First-principles data

compound & symmetry & case & functional & remark & result & measured \\
\hline
Cs8TaNbAs2S6 & P1 & (01-1) surface plane & HSE06, as a correction to r²SCAN+rVV10 & - & HSE06 ionization potential 3.12 eV; EA (HSE06, most stable surface) 0.54 eV & - \\
HfNi14Al & P4/mmm & - & r²SCAN & - & cell volume per atom 11.2 Å³ per atom & - \\
TlIn5Hf2(BO3)8 & R-3 & neutral O vacancy & r²SCAN & - & vacancy-induced Δμ_tot 0.00 μ_B & - \\
nickelphosphide (Ni3P) & - & (110) surface plane, spin-paired calculation & r²SCAN & - & vacuum work function 4.82 eV & - \\
RbBaBiF6 & Cm & species: La & r²SCAN+U & - & energy given off on taking up solid La 7.32 eV per La atom; mass of La taken up in step 1 relative to initial sample mass 25.5 % & - \\
CuSi2O5 & P21/c & - & r²SCAN+U+rVV10 & - & magnetization M 0.00 μB/atom & - \\
Zn16Sn16BiAs8P23 & P2 & - & r²SCANh & - & cell volume per atom 23.4 Å³ per atom & - \\
TaW2Ga2B4 & Immm & (010) surface plane & r²SCAN & - & vacuum work function 4.07 eV & - \\
NiZnGe & P63/mmc & (0001) surface plane, spin-paired calculation & r²SCAN & perhaps lowered by a distortion & surface energy per unit area 0.32 J m-2 & - \\
YBiO4 & I41/a & - & r²SCAN+rVV10 & - & theoretical density 7.67 g/cm3; energy relative to the most stable decomposition products 9 meV/atom; atomisation energy per atom 5.32 eV per atom & - \\
CdInAlSnN4 & I-4 & - & r²SCAN & - & cell volume per atom 14.1 Å³ per atom & - \\
Zr9C4O2 & P-3c1 & interstitial He & r²SCAN & - & E_bind (single He interstitial) -2.16 eV; excess volume of the cell with one added He atom over the pristine cell 3.4 Å³; He-induced change in net cell magnetic moment (one atom added) -5.89 μ_B & - \\
Ba23ZnSb8(BO3)8 & P3m1 & - & HSEsol & - & calculated electronic band gap 1.57 eV & - \\
BaPtSi & I41md & - & r²SCAN & - & modulus of rigidity 27 GPa; E 74 GPa & - \\
MnCo3 & Fm-3m & - & r²SCAN & - & magnetization M 2.27 μB/atom & Co0.75Mn0.25 (alloy, Fm-3m): saturation moment per atom = 0.5 μB (magnetisation) \\
GaPaO4 & I41/a & - & HSE06 & - & cell volume per atom 11.8 Å³ per atom & - \\